DFT results

AlIn₃P₄ in #215, uniaxial [111] strain of -1% / PBE0 / calculated bandgap: 2.7 eV [experiment: AlIn3P4 (alloy, P63mc): band gap 2.05 eV (nanostructure, 300 K, cathodoluminescence)]
BeCsP in #129 / GGA-PBEsol / atomic volume: 24 A^3/atom
As₄BaPb₄Sr in #10 / rVV10 / atomic volume: 32 A^3/atom
AlMgPt₆ in #123 / MACE-MPA-0 (machine-learned potential) / lowest zone-centre optic mode frequency (negative when imaginary): 69.24 cm-1
PbRb₂Sb₂ in #72, fixed Cs₂PbSb₂ cell / r2SCAN meta-GGA / lowest zone-centre optic mode frequency (negative when imaginary): 32.38 cm-1
Al₂Ge₂Y in #164 / GGA-PBEsol / electrical resistivity at 300 K: 16 μΩ cm
InAlS2 in Cm / r2SCAN+rVV10 (remark: without LO-TO splitting) / highest-frequency Γ mode without LO–TO splitting: 510 cm-1
AlLu₂Si₂ in #71 / GGA-PBEsol / ΔEf: -0.7 eV atom⁻¹
CoKO₂ in #129, +1% (001) biaxial strain / r2SCAN meta-GGA (remark: not the ground state) / calculated bandgap: 1.0 eV
MoPt₃ in #59, -1.6% (100) biaxial strain / MEAM (force field) (remark: without LO-TO splitting) / highest-frequency Γ mode without LO–TO splitting: 249 cm-1
AgC₂Na in #123 / MACE-MPA-0 (machine-learned potential) / second-order elastic constant C44: 5.42 GPa / VRH Poisson's ratio: 0.292
O₆TiZr₅ in #174 / MACE-MPA-0 (machine-learned potential) / highest zone-center phonon frequency of the computed cell: 536.4 cm-1 / mixing energy relative to TiO and ZrO in the P-62m structure: -7.989 meV/atom